First-principles data

K3Y3Sb4 (I-43d) by r2SCAN -> mass density 3.90 g/cm³, energy above the lowest-energy combination of other phases 446 meV per atom, E_coh per atom 3.13 eV atom⁻¹
Eu3BiO6 (R3) by r2SCAN+rVV10 -> magnetization M 0.00 μB per atom
Al3SbSe4 (C2/m) by r2SCAN+rVV10 -> mass density 3.86 g/cm³, E_coh per atom 3.92 eV atom⁻¹
NaNi₂S₂ (Amm2, orthorhombic) by r2SCAN+rVV10 -> largest local moment 1.02 μ_B, saturation magnetisation μ_0M_s 0.00 T, abs(P(EF)) 0.0 %, energy advantage of parallel spin alignment over the best alternative arrangement -2 meV per magnetic atom
Cs₃Ru₂I₉ (R3m, rhombohedral) by r2SCAN+rVV10 -> formation enthalpy -0.84 eV atom⁻¹
Ba2ZrSnO6 (P-3m1) by HSEsol -> calculated bandgap 5.83 eV [measured: BaZr0.5Sn0.5O3 (alloy, Pm-3m): band gap 4.2 eV (UV-vis diffuse reflectance at room temperature)]
ScAl₂Si (P4/nmm, tetragonal) by PBE -> magnetization M 0.00 μB per atom
K₂Mn₅S₆ (F222, orthorhombic) by r2SCAN -> mass density 2.82 g/cm³, energy above the lowest-energy combination of other phases 37 meV per atom, E_coh per atom 3.94 eV atom⁻¹
CeCoGa (Pnma, orthorhombic) by r2SCAN -> formation enthalpy -0.43 eV atom⁻¹
Ba₂Al₆S₁₁ (P1, triclinic) by HSEsol -> formation enthalpy -1.50 eV atom⁻¹
Co₇Zn (Fm3̄m, cubic) by r2SCAN -> magnetization M 1.56 μB per atom
CsCaBiCl₆ (P312, trigonal) by r2SCAN+rVV10 -> volume per atom 36.1 Å³/atom
ScIr3C (Pm-3m) by r2SCAN -> calculated bandgap 0.00 eV
BeNbF₆ (C2/m, monoclinic) by r2SCAN+rVV10 -> calculated bandgap 1.47 eV
RbVO₂ (I4̄2d, tetragonal) by PBE -> magnetization M 0.50 μB per atom
Rb₂TiI₆ (Fm3̄m, cubic) by r2SCAN+rVV10 -> magnetization M 0.00 μB per atom
Rb5I3BrCl (R3m) by HSE06 -> calculated bandgap 4.87 eV
cherepanovite (rhodium monoarsenide) by PBE -> bulk modulus K 158 GPa
CaFe2O4-type LiFeTiO₄ (Pnma, orthorhombic) by r2SCAN+U -> formation enthalpy -2.48 eV atom⁻¹
CsAgF₅ (P2₁, monoclinic) by r2SCAN -> magnetization M 0.00 μB per atom
K₂RhTl (Fm3̄m, cubic) by r2SCAN -> formation enthalpy 0.57 eV atom⁻¹
CNSCl (P21) by r2SCAN+D4 -> formation enthalpy 0.32 eV atom⁻¹
ScRuZn₆ (Fm3̄m, cubic) by PBE -> largest local moment 0.40 μ_B, saturation magnetisation μ_0M_s 0.11 T, abs(P(EF)) 0.0 %, energy advantage of parallel spin alignment over the best alternative arrangement 24 meV per magnetic atom
Ni3ZnB (Pm-3m) by r2SCAN -> volume per atom 10.7 Å³/atom
Sr₂MgGe₂O₇ melilite by r2SCANh -> volume per atom 14.7 Å³/atom
Ca2Ni3Ru3B4 (Cmmm) by r2SCAN -> magnetization M 0.00 μB per atom
LuAlSe₃ (Pnma, orthorhombic) by r2SCAN+rVV10 -> volume per atom 27.4 Å³/atom
PuB12 (Fm-3m) by r2SCAN -> volume per atom 8.0 Å³/atom
barium ferrate(VI) (Pnma, orthorhombic) by r2SCAN -> magnetization M 0.00 μB per atom
TiMnFe₄Si₂ (I4₁/amd, tetragonal) by PBE -> largest local moment 2.43 μ_B, saturation magnetisation μ_0M_s 0.39 T, abs(P(EF)) 100 %, energy advantage of parallel spin alignment over the best alternative arrangement 54 meV per magnetic atom
EuAl₃ (Pm3̄m, cubic) by r2SCAN -> volume per atom 20.2 Å³/atom
lanthanum nickel manganese oxide (Fm3̄m, cubic) by r2SCAN -> magnetization M 0.50 μB per atom [measured: La2NiMnO6 (P21/c): saturation moment per atom 0.424 μB (polycrystal, magnetisation at 5 K and 5 T)]